{"formula": "anti-Ruddlesden-Popper Ca₄Sb₂O", "sg": "I4/mmm, No. 139", "xc": "DFT-LDA", "volume [Å^3/atom]": 23.9, "measured": "volume = 25.53 Å³/atom (diffraction)"}
{"formula": "Mg₂Ge", "sg": "P4/nmm, No. 129", "xc": "r²SCAN", "volume [Å^3/atom]": 20.2}
{"formula": "TeSe₂", "sg": "C2, No. 5", "case": "ε_biax = -1.5% in the (010) plane", "xc": "DFT-LDA", "remark": "doubtful: it relaxed to a cell whose proportions differ from the given one's by over 8%", "volume [Å^3/atom]": 25.0}
{"formula": "Nb₂TaSb₃", "sg": "Imm2, No. 44", "case": "pressurized to 1.5 GPa", "xc": "MACE-MPA-0 (machine-learned potential)", "volume [Å^3/atom]": 21.3}
{"formula": "Zn₂Au₂YSr", "sg": "P-3m1, No. 164", "xc": "BEEF-vdW", "volume [Å^3/atom]": 23.9}
{"formula": "Nb₂S", "sg": "P4/nmm, No. 129", "case": "uniaxial [110] strain of +3%", "xc": "r²SCAN+D3(BJ)", "volume [Å^3/atom]": 17.1}
{"formula": "Hf₃Si₄C₇", "sg": "R3m, No. 160", "xc": "GGA-PBEsol", "volume [Å^3/atom]": 12.5}
{"formula": "Ca2La2Al3GaSi4", "sg": "Cm", "xc": "r²SCAN", "volume [Å^3/atom]": 22.6}
{"formula": "GaY₃N", "sg": "Pm-3m, No. 221", "xc": "optB86b-vdW", "volume [Å^3/atom]": 21.0}
{"formula": "Zr4PtZn", "sg": "Cmmm", "xc": "r²SCAN", "volume [Å^3/atom]": 20.2}
{"formula": "CdHg3F8", "sg": "Pm", "xc": "TM", "volume [Å^3/atom]": 12.7}
{"formula": "Ba₂GeO₄", "sg": "I4/mmm, No. 139", "xc": "r²SCAN", "volume [Å^3/atom]": 14.9}
{"formula": "TiP₂O₆F₂", "sg": "P-3m1, No. 164", "xc": "rVV10", "volume [Å^3/atom]": 13.0}
{"formula": "SnHfCd₂O₆", "sg": "R3, No. 146", "case": "ε_biax = +3% in the (0001) plane", "xc": "MACE-MPA-0 (machine-learned potential)", "volume [Å^3/atom]": 13.3}
{"formula": "CdHg₄Se₂Te₃", "sg": "Imm2, No. 44", "case": "ε_biax = +1% in the (010) plane", "xc": "SOGGA", "volume [Å^3/atom]": 32.1}
{"formula": "AlBa₂Si₃", "sg": "Imm2, No. 44", "xc": "GGA-PBEsol", "volume [Å^3/atom]": 25.1}
{"formula": "ZrSn₂S₄Se₂", "sg": "P3m1, No. 156", "xc": "rVV10", "volume [Å^3/atom]": 24.5}
{"formula": "RuTa₅", "sg": "C2/m, No. 12", "case": "uniaxial [010] strain of -1.5%", "xc": "GGA-PBEsol", "volume [Å^3/atom]": 16.7}
{"formula": "Ba2Mg2Te3Se", "sg": "Pm", "xc": "r²SCAN", "volume [Å^3/atom]": 32.5}
{"formula": "alpha-Ga₂O₃", "xc": "PET-OMAD-S (machine-learned potential)", "volume [Å^3/atom]": 9.7, "measured": "Ga2O3 (C2/m): volume = 10.44 Å³/atom (273 K, diffraction)"}
{"formula": "Si₃C", "sg": "R3m, No. 160", "case": "pressurized to 7.5 GPa", "xc": "Tersoff (force field)", "volume [Å^3/atom]": 13.8}
{"formula": "CoIr3Sb4Te4", "sg": "R3", "case": "-1.2% biaxial strain in the (0001) plane", "xc": "PET-OMat-S (machine-learned potential)", "volume [Å^3/atom]": 21.8}
{"formula": "InScSSe", "sg": "R3m, No. 160", "xc": "PET-OMat-S (machine-learned potential)", "volume [Å^3/atom]": 24.5}
{"formula": "In₂CO", "sg": "P-4m2, No. 115", "xc": "r²SCAN", "volume [Å^3/atom]": 16.3}